Calculated properties

[r²SCAN shifted to the HSE06 gap] KPbHF6 (P1): onset of direct absorption at 1 per μm = 5.38 eV, calculated onset above band gap = 0.16 eV, onset of direct absorption at 10 per μm = 5.72 eV, direct absorption at 589 nm = 0.00 per μm, efficiency of an ideal solar cell 0.5 μm thick by direct absorption = 0.0 %
[DFT-r2SCAN] tinaksite (K2NaCa2TiSi7O19(OH)): calculated band gap = 4.0 eV
[DFT-r2SCAN] PuMg2H7 (P41212): mean Bader basin volume (Pu) = 18.8 Å³, mean Bader basin volume (Mg) = 5.4 Å³, mean Bader basin volume (H) = 8.3 Å³
[DFT-r2SCAN] Cs3GaO3 (C2/m): mean Bader charge (Cs) = 0.81 e, mean Bader charge (Ga) = 1.78 e, mean Bader charge (O) = -1.40 e
[DFT-r2SCAN] La2Rh (R-3m): formation energy = -0.6 eV/atom
[r²SCAN shifted to the HSE06 gap] Sr2BiIn3O8 (R3m): refractive index at long wavelengths = 2.01, electronic permittivity = 4.04, refractive index at 589 nm = 2.08, birefringence at long wavelengths = 0.039, birefringence at 589 nm = 0.032, Abbe number = 18
[DFT-r2SCAN] pyrochlore Nd2Sn2O7 (remark: 4f levels left out): gap slope with pressure = 45.9 meV/GPa, calculated gap slope with log volume = -8.31 eV, calculated least direct gap slope with log volume = -8.31 eV, hydrostatic bulk modulus = 181 GPa [measured: bulk modulus = 199 GPa (polycrystal, ultrasonic resonance)]
[r²SCAN+U] MnTiV4O12 (C2): Curie Weiss temperature = 11 K